Calculated properties

Experimentally, GaTe (P63/mmc) has a smallest direct gap of 1.45 eV (film, optical transmission). With MS2, we obtain for an ultrathin sheet of hexagonal gallium monotelluride [#194] (2 layers thick) a calculated direct band gap of 1.652 eV. With DFT-PBEsol, we obtain for InSb2Ga6Al3P12 [#5] (remark: doubtful: the cell and its end members may not have kept one structure) an energy of mixing ΔE_mix (reference states: InGa2AlP4 and SbGa2AlP4, both in space group Amm2) of 18.70 meV atom⁻¹. With DFT-PBEsol, we obtain for a (110)-oriented FeCo2Ni surface [#123] (6.9 Å thick film) a magnetic moment per atom of 1.74 μB/atom. With DFT-r2SCAN, we obtain for germanium-site gallium (GaGe) (next to 1 Ge and 3 Si) in SnGe2Si5 [#156] (1/8 substitution) a length of lattice vector a of 3.953 angstrom, a unit-cell parameter c of 13.19 angstrom, an average distance from the dopant site to its 4 nearest neighbors of 2.391 angstrom and a volume change per atom of -0.102 %. Calculations on KNaY4Cu2S8 [#38] with DFT-PBE (remark: doubtful: it includes the strain energy of another functional's geometry) yield an energy of mixing ΔE_mix (reference states: KY2CuS4 and NaY2CuS4, both in space group Cmcm) of 1.924 meV atom⁻¹. With DFT-PBE, we obtain for Hg2Mg3Zn3S4Se4 [P1] a mass per unit volume of 4.704 g/cm³, an average nearest-neighbor distance of 2.443 angstrom, a length of lattice vector a of 7.112 angstrom, a lattice parameter b of 8.225 angstrom, a unit-cell parameter c of 8.234 angstrom and an average nearest-neighbor distance around Zn (CN = 4) of 2.443 angstrom. With r2SCAN+rVV10, we obtain for a sheet of TiCrI6 [R3] (2 layers) a magnetic moment per atom of 0.50 μB/atom. Calculations on an ultrathin sheet of Hf3Se5S with optB88-vdW yield a calculated widest DOS gap near the Fermi level EF of 0.816 eV and a calculated energy gap between occupied and unoccupied states of 0.816 eV.